Crystal, Symmetry, System, Method, Remark, Result, experiment
Zn2AlO2N, Cmc2_1, -, r2SCAN meta-GGA, -, calculated density 5.02 g/cm3; formation energy ΔEcp relative to the most competing phases 35 meV atom⁻¹; E_coh 4.50 eV atom⁻¹, -
Cu2GaBSe4, I-4, -, HSE06 hybrid DFT, -, computed energy band gap 2.12 eV, -
Li2Ag6Al, P4_2/mnm, -, r2SCAN meta-GGA, -, mean atomic volume 16.2 Å^3/atom, -
(103)-oriented SrAg2Au surface, I4/mmm, -, r2SCAN meta-GGA, perhaps lowered by a distortion, surface formation energy 0.31 J m⁻², -
rhombohedral Al4C3, R-3m, -, rev-vdW-DF2, -, magnetic moment per atom 0.00 Bohr magnetons per atom, -
Y8Al7CrO24, P-1, -, r2SCAN0, the magnetic order is undecided, maximum magnetic moment on an individual atom 2.41 Bohr magnetons; magnetization 0.09 T; E(lowest non-FM order) − E(FM) 0.0 meV per magnetic atom, -
scheelite-type CaMoO4, I41/a, -, an optimally tuned hybrid with spin-orbit coupling, -, computed energy band gap 5.86 eV, "band gap = 4.76 eV (single crystal, optical absorption edge)"
TiNi6Zn5, Cmmm, slab: large, RPBE, -, H adsorption energy (RPBE) -0.55 eV; S adsorption energy (RPBE) -1.97 eV; DFT-RPBE ΔΔE_ads(H − S) 1.42 eV, -
BiInTe, Pnma, -, HSE06 hybrid DFT, -, computed energy band gap 0.96 eV, -
(001)-oriented Ca2AgGa surface, Amm2, -, RPBE, -, N adsorption energy (RPBE) -0.72 eV, -
Zr3AlC2 MAX phase, -, -, r2SCAN+rVV10, -, magnetic moment per atom 0.00 Bohr magnetons per atom, -
Sr2SnSe4, Ama2, -, r2SCAN+rVV10, -, calculated density 4.81 g/cm3; formation energy ΔEcp relative to the most competing phases 13 meV atom⁻¹; E_coh 4.14 eV atom⁻¹, -